As measured, PtS2 (P-3m1) has an optical gap of 1.6 eV (nanostructure, 1 layer). A two-dimensional crystal of PtS<sub>2</sub> (P-3m1, No. 164) (2-layer slab) was studied in HSE, where its computed energy gap equals 1.49 eV.
A sheet of hexagonal GeSb2Te4 (R-3m) (2 layers) was studied in LDA (VWN), where its computed energy gap equals 0.37 eV.
The (11-20) face of YAlO<sub>3</sub> (R-3c, No. 167) (film thickness 5.3 Å) was studied in HSE06@PBE, where its computed energy gap equals 5.53 eV.
Within GGA-PBE, the (100) face of PbFCl-type ZrOS (film thickness 9.0 Å) is found to have a computed energy gap of 1.60 eV.
Within HSE, the (010) surface of GeSiO4 (P21212) (9.4 Å film) is found to have a computed energy gap of 4.92 eV.
Within r²SCAN, the (11-20) face of Ga<sub>5</sub>N<sub>2</sub>P<sub>2</sub>As (R3m, No. 160) (film thickness 5.4 Å) is found to have a computed energy gap of 1.02 eV.
Measurements on bulk Y2O3 (Ia-3) find a band gap of 5.6 eV (approximate). The (0001) face of A-type Y<sub>2</sub>O<sub>3</sub> (film thickness 5.9 Å) was studied in r²SCAN, where its computed energy gap equals 4.47 eV.
Within revPBE, a two-dimensional crystal of AlIn<sub>4</sub>GaTe<sub>3</sub>Se<sub>3</sub> is found to have a computed energy gap of 1.56 eV.
Within PBE0, In<sub>2</sub>SeS (R3m, No. 160) is found to have a computed energy gap of 1.77 eV.
Experimentally, bulk ZrO2 (tetragonal, P42/nmc) has a band gap of 5.8 eV. Within LDA, the (100) surface of ZrO2 (P42/nmc) (16.3 Å film) is found to have a computed energy gap of 3.34 eV.
Hf<sub>3</sub>ZrAl<sub>4</sub>N<sub>8</sub> (P-3m1, No. 164) was studied in GGA-PBEsol, where its computed energy gap equals 0.00 eV.
Within LDA (VWN), the (100) face of LiAg<sub>3</sub>Cl<sub>4</sub> (C2/m, No. 12) (film thickness 12.8 Å) is found to have a computed energy gap of 1.54 eV.
The (001) face of Na<sub>3</sub>SbS<sub>4</sub> (I-43m, No. 217) (film thickness 7.1 Å) was studied in r²SCAN, where its computed energy gap equals 2.70 eV.
In the lab, Ag (Fm-3m) shows a band gap of 0 eV (a metal, no gap). Within vdW-DF-C09, hcp Ag (P6<sub>3</sub>/mmc, No. 194) is found to have a computed energy gap of 0.00 eV.
Experiment gives HfTiO4 (orthorhombic, Pbcn) an optical gap of 3.42 eV (film, annealed, indirect allowed transition, XPS Hf:Ti 0.38:0.62, optical absorption). Within HSE03, HfTiO<sub>4</sub> (I-4m2, No. 119) is found to have a computed energy gap of 3.44 eV.
Within PBE0@PBE, the (010) face of Al<sub>2</sub>GaP<sub>2</sub>As (Imm2, No. 44) (film thickness 3.9 Å) is found to have a computed energy gap of 3.32 eV.
Within PBE0, the (010) face of In<sub>3</sub>Ga<sub>2</sub>P<sub>3</sub>As<sub>2</sub> (Imm2, No. 44) (film thickness 6.1 Å) is found to have a computed energy gap of 1.21 eV.
A sheet of InSbSeTe2 (R3m) (1 layer) was studied in HSE03, where its computed energy gap equals 0.91 eV.
The (010) surface of Na2AgIn3S6 (C2/m) (11.3 Å film) was studied in GGA-PBEsol, where its computed energy gap equals 1.86 eV.
Experiment gives bulk AlN (P63mc) a band gap of 6.0 eV (direct). Within GGA-PBEsol, the (001) face of rock-salt AlN (film thickness 8.1 Å) is found to have a computed energy gap of 3.38 eV.
Within rSCAN, TiSnS<sub>4</sub> (F222, No. 22) is found to have a computed energy gap of 0.65 eV.
GaAl<sub>2</sub>Bi<sub>3</sub> (Imm2, No. 44) was studied in r2SCAN+D4, where its computed energy gap equals 0.00 eV.
Measurements on ZnPS3 (C2/m) find an optical gap of 3.3 eV (taking the gap as direct, at room temperature, from a Tauc plot of absorption, on a single crystal). A sheet of ZnPS3 (C2/m) (1 layer) was studied in HSE06@PBE, where its computed energy gap equals 3.38 eV.
Within GGA-PBEsol, CdHg<sub>3</sub>STe<sub>3</sub> (R3m, No. 160) is found to have a computed energy gap of 0.00 eV.
In the lab, CoC2N2S2 (C2/m) shows a band gap of 3.2 eV (powder, diffuse reflectance). Within rev-vdW-DF2, CoC<sub>2</sub>N<sub>2</sub>S<sub>2</sub> (C2/m, No. 12) is found to have a computed energy gap of 0.00 eV.
Experiment gives LiSi2N3 (Cmc21) a band gap of 6.4 eV (powder). Within GW (G₀W₀@PBE), LiSi<sub>2</sub>N<sub>3</sub> (Cmc2<sub>1</sub>, No. 36) is found to have a computed energy gap of 6.74 eV.
As measured, bulk SiC (3C, F-43m) has a band gap of 2.2 eV (bulk). Within GGA-PBE, the (110) surface of 3C-SiC (F-43m) (9.2 Å film, hydrogen-capped) is found to have a computed energy gap of 2.02 eV.
Within GGA-PBE, NdMn<sub>6</sub>Si<sub>3</sub>Ge<sub>3</sub> (P3m1, No. 156) is found to have a computed energy gap of 0.00 eV.
BaSrCuO3 (Pmmn) was studied in GGA-PBE, where its computed energy gap equals 0.00 eV.
The (100) face of Pb<sub>4</sub>S<sub>2</sub>SeTe (C2/m, No. 12) (film thickness 14.1 Å) was studied in PW91, where its computed energy gap equals 1.23 eV.
In the lab, SiO2 (P3221) shows a band gap of 8.9 eV (hexagonal, direct). Within HSE06@PBE, alpha-quartz SiO<sub>2</sub> (P3<sub>2</sub>21, No. 154) is found to have a computed energy gap of 7.59 eV.
Within HSE06@PBE, the (11-20) face of GaAlN<sub>2</sub> (P3m1, No. 156) (film thickness 4.7 Å) is found to have a computed energy gap of 2.84 eV.